First-principles data

r2SCAN0 run on P-phase NaNbO3 [Pbcm] finished: formation energy = -2.77 eV/atom; vs lab value: formation enthalpy = -1315.9 kJ/mol (298 K)
r2SCAN, Reuss's bound, as under hydrostatic pressure run on alpha-BiB3O6 [C2] finished: bulk modulus = 28 GPa; vs lab value: bulk modulus = 38 GPa (high-pressure powder XRD)
HSE06+D3 run on orthorhombic perovskite SrPbO3 finished: calculated band gap = 1.56 eV; vs lab value: band gap = 1.76 eV (optical)
HSE06+D3 run on beta-RuP4 [P-1] finished: lattice constant a = 4.650 Å, lattice constant b = 7.063 Å, lattice constant c = 7.423 Å, cell angle α = 111.19 degrees, cell angle β = 90.37 degrees, cell angle γ = 100.39 degrees; vs lab value: a = 4.713 Å (diffraction, on the paper's own axes)
r2SCAN0 run on Hf2Au [I4/mmm] finished: volume = 20.3 Å³/atom; vs lab value: volume = 20.19 Å³/atom (diffraction)
RPBE run on KAg2SbS3 [P-1] finished: calculated least direct gap = 1.82 eV
GGA-PBEsol run on Tl4Ta2S11 [P-1] finished: calculated least direct gap = 1.34 eV
r2SCAN+D3 run on sulvanite Cu3VS4 [P-43m] (remark: the highest of several) finished: LO phonon at Γ = 461 cm⁻¹
AFQMC run on YAlO3 [Pnma], on the r2SCAN structure (remark: in a supercell of 20 atoms, carried to the infinite crystal by the RPA) finished: volume = 10.2 Å³/atom; vs lab value: YAlO3 (P63/mmc): volume = 12.34 Å³/atom (diffraction)
RPBE run on Zn2P2S6 [C2/m] finished: volume = 26.6 Å³/atom
GGA-PBE run on B2 ScRu finished: lattice constant a = 3.211 Å; vs lab value: a = 3.203 Å (CsCl type)
GGA-PBE run on Nb5Ge3 [I4/mcm] finished: net magnetic moment = 0.00 μB/atom
vdW-DF-cx run on K2PdSe10 [Pbam] finished: lattice constant a = 8.192 Å, lattice constant b = 16.273 Å, lattice constant c = 10.985 Å
B3LYP run on Cr2O3 [R-3c] finished: bulk modulus = 225 GPa; vs lab value: bulk modulus = 224 GPa (corundum)
LAK run on clinopyroxene LiCrGe2O6 [P21/c] finished: net magnetic moment = 0.30 μB/atom
BEEF-vdW, with its ensemble's spread run on kagome FeGe finished: formation energy = -0.05 eV/atom
B3LYP run on NH4Cl phase III finished: calculated least direct gap = 6.46 eV
revPBE run on A15 Cr3Ga [Pm-3n] finished: spin moment of Cr = 0.00 μB
r²SCAN run on tetradymite-type Sb2Te2Se [R-3m] finished: longitudinal speed of sound = 2.70 km/s, transverse speed of sound = 1.57 km/s, Debye temperature = 149 K
r2SCAN+U run on thortveitite-type Mn2P2O7 finished: lattice constant a = 6.646 Å, lattice constant b = 8.598 Å, lattice constant c = 4.550 Å, cell angle β = 102.63 degrees; vs lab value: a = 6.62, b = 8.578, c = 4.538 Å (powder, 296 K, X-ray diffraction, on the paper's own axes)
r2SCANh run on Na2In2SiS6 [Cc] finished: calculated band gap = 3.51 eV; vs lab value: band gap = 3.27 eV (monoclinic)
MS2 run on rutile MgF2 [P42/mnm] finished: elastic constant C33 = 207 GPa, elastic constant C44 = 55.9 GPa, elastic constant C66 = 99.7 GPa; vs lab value: C33 = 201 GPa (single crystal), C44 = 56.7 GPa (sellaite, single crystal), C66 = 97.8 GPa (single crystal, 298 K, ultrasonic pulse)
HSEsol run on rhombohedral CrBr3 finished: formation energy = -1.11 eV/atom; vs lab value: formation enthalpy = -432.6 kJ/mol (298.15 K)
r2SCAN+D3 run on chalcostibite CuSbS2 finished: volume = 20.4 Å³/atom; vs lab value: volume = 20.69 Å³/atom (diffraction)